Computed values

NbN (Fm-3m), on the lattice of ZrN | PBE | density of states within about 0.2 eV of the Fermi level: 0.556 states/eV per atom | mean Fermi velocity: 7.448 10⁵ m/s
Ga2 La1 O6 Y1 (R32) | SCAN (remark: doubtful: it includes the strain energy of another functional's geometry) | energy of formation: -3.0 eV per atom
YNi2F8 (I-42m) | PBE+U | lattice constant a: 4.856 Å | lattice constant c: 11.27 Å
InGaAsSb (R3m), +1.5% uniaxial strain along [11-20], other dimensions held | PET-MAD-S 1.6 (machine-learned potential) | energy relative to the unstrained cell: 1.904 meV/atom | uniaxial stress, positive in tension: 1.401 GPa
L12 Fe3Ga (Pm-3m) | PBEsol | volume: 12 Å³ per atom [observed: volume = 12.67 Å³/atom (diffraction)]
Te4 W1 Zr1 (Pc) | PBE | density of states within about 0.4 eV of the Fermi level: 0.615 states/eV per atom
Lu1 Re6 Sn6 (P6/mmm) | PBEsol | energy of formation: 0.2 eV per atom
marcasite-type RuSb2 (Pnnm), -1.5% biaxial strain in the (100) plane | PBEsol | volume: 21 Å³ per atom [observed: unstrained RuSb2 (Pnnm): volume = 21.05 Å³/atom (diffraction)]
H4AsF (P63mc) | PBEsol | mean electron mass: 0.59 electron masses
Ba1 Fe2 O6 Ti1 (R3), ε_[0001] = +2%, uniaxial | HSEsol | calculated smallest direct gap: 2.942 eV | largest spin moment on one atom: 4.113 μB
Fe1 Ga2 Se4 (I-42m) | PBEsol | net moment: 0.6 μB per atom
LaPd5 (P6/mmm), +1.5% biaxial strain in the (0001) plane | r²SCAN (remark: doubtful) | energy relative to the unstrained cell: 5.493 meV/atom
VGeSi (F222), +2.4% biaxial strain in the (010) plane | r²SCAN | density of states within about 0.2 eV of the Fermi level: 0.653 states/eV per atom
Al1 B1 In2 N4 (I-4), under biaxial strain of +2% in the (001) plane, other dimensions fixed | PET-MAD-S 1.6 (machine-learned potential) | energy relative to the unstrained cell: 12.13 meV/atom | mean in-plane stress, positive in tension: 8.416 GPa
Cu3 Sn1 (Pmmn) | PBEsol | calculated band gap: 0.0 eV [observed: Cu3 Sn1 (phase not stated): band gap = 0 eV (a metal, no gap)]
kesterite-type CZGeSe, under biaxial strain of -4.5% in the (100) plane, other dimensions fixed | LDA | calculated band gap: 0.2 eV [observed: unstrained Cu2ZnGeSe4 (I-4): band gap = 1.38 eV (powder, diffuse reflectance)]